trisilver arsenate (Ag3AsO4) in #218, +3% equibiaxial strain in (001), other strain components zero by GGA-PBEsol -> electronic density of states near the Fermi level (within about 0.4 eV) 0.267 states/eV per atom, E_strain 12.53 meV atom⁻¹, average of the two in-plane principal stresses (tension taken as positive) 4.215 GPa
Co4Al3Si in #123 by PET-OMat-S (machine-learned potential) (remark: without LO-TO splitting) -> highest phonon wavenumber at q = 0 (without LO–TO splitting) 394 cm-1
MgSc2C2 in #164 by GGA-PBEsol -> formation energy -0.17 eV/atom
TiCr5 in #12, -0.8% biaxial strain parallel to (010) by LDA (VWN) -> electronic density of states near the Fermi level (within about 0.2 eV) 0.660 states/eV per atom
SrAgO2 in #123 by r²SCAN -> formation energy -1.70 eV/atom
LaZnSi in #187, +1% biaxial strain parallel to (0001) by r²SCAN -> lattice parameter a 4.252 Å, unit-cell edge length c 4.394 Å, mass per unit volume 5.610 g/cm3, average distance from each atom to its closest neighbor 2.735 Å, shortest La–X distance (X in the first shell) 3.294 Å, longest La–neighbour distance in the first coordination sphere 3.294 Å
Hg5Se2Te3 in I-4m2 by GGA-PBEsol -> second-order elastic constant C44 19.42 GPa, Poisson's ratio (Voigt–Reuss–Hill average) 0.363, polycrystalline longitudinal sound velocity 2.821 km/s, S-wave velocity of the polycrystalline material 1.306 km/s, Debye temperature from elastic constants 137.7 K
CsRb2Au3Bi2 in R-3m by r²SCAN (remark: without LO-TO splitting) -> highest phonon wavenumber at q = 0 (without LO–TO splitting) 157 cm-1
FrK3Br4 in Cmmm by r²SCAN -> electron effective mass 0.38 m0
La2S2Se in Immm by GGA-PBEsol -> average ε∞ 5.900, directionally averaged long-wavelength refractive index 2.429
CdI2-type silicon(IV) sulfide in #164 by vdW-DF-cx (remark: without LO-TO splitting) -> highest phonon wavenumber at q = 0 (without LO–TO splitting) 566 cm-1; vs experimental value: SiS2 (bulk chain structure of edge-sharing tetrahedra, Ibam): highest zone-centre phonon = 630 cm⁻¹ (Raman)
MgTi3C in #221 by DFT-LDA -> electronic density of states near the Fermi level (within about 0.2 eV) 0.602 states/eV per atom, Voigt–Reuss–Hill shear modulus 106.2 GPa, Hill-averaged Young's modulus 257.3 GPa, second-order elastic constant C11 321.5 GPa, second-order elastic constant C12 61.98 GPa, second-order elastic constant C44 92.87 GPa
Cd7S5Te2 in #160 by HSE03 -> calculated Eg 0.48 eV
CdZn3SeTe3 in #160 by GGA-PBEsol -> harmonic mean of the directional hole effective masses 0.177 m0, Voigt–Reuss–Hill shear modulus 21.31 GPa, Hill-averaged Young's modulus 56.03 GPa, second-order elastic constant C11 82.69 GPa, second-order elastic constant C12 34.97 GPa, second-order elastic constant C13 32.39 GPa
SrZn2P2 in #164 by DFT-LDA -> electron effective mass 0.32 m0
Ag2CdSnSe3S in Pm by HISS -> harmonic mean of the directional hole effective masses 0.318 m0
Ga2Sc3N5 in C2/m by r²SCAN -> lowest ω_opt(Γ) (< 0 if imaginary) 41.16 cm-1
AgZn2InSe4 in #121 by HSE -> calculated Eg 1.49 eV
HfAg5 in #123, +2% biaxial strain parallel to (001) by optB88-vdW (remark: doubtful) -> E_strain 3.874 meV atom⁻¹
tetragonal PbTiO3 in P4mm, +1.5% biaxial strain in the (110) plane by HSE (remark: doubtful: it relaxed to a cell whose proportions differ from the given one's by over 8%) -> calculated Eg 3.20 eV
Ti2RuSi2 in #127 by r²SCAN -> formation energy -0.84 eV/atom
La2InAl in #123 by GGA-PBEsol -> electronic density of states near the Fermi level (within about 0.2 eV) 0.550 states/eV per atom, avg. Fermi velocity vF 3.186 10⁵ m/s, Voigt–Reuss–Hill shear modulus 25.63 GPa, Hill-averaged Young's modulus 66.45 GPa, second-order elastic constant C11 69.23 GPa, second-order elastic constant C12 45.46 GPa
KCdSbCl6 in #149, -3% biaxial strain parallel to (0001) by r²SCAN -> lattice parameter a 6.678 Å, unit-cell edge length c 7.141 Å, mass per unit volume 2.926 g/cm3, average distance from each atom to its closest neighbor 2.688 Å, shortest Cl–X distance (X in the first shell) 2.628 Å, longest Cl–neighbour distance in the first coordination sphere 2.660 Å
CaTiO3 in Imma, on the lattice of CaSnO3 by DFT-LDA -> calculated Eg (direct) 1.970 eV; vs experimental value: unstrained CaTiO3 (orthorhombic perovskite, Pnma): smallest direct gap = 3.5 eV (Gamma-Gamma, approximate)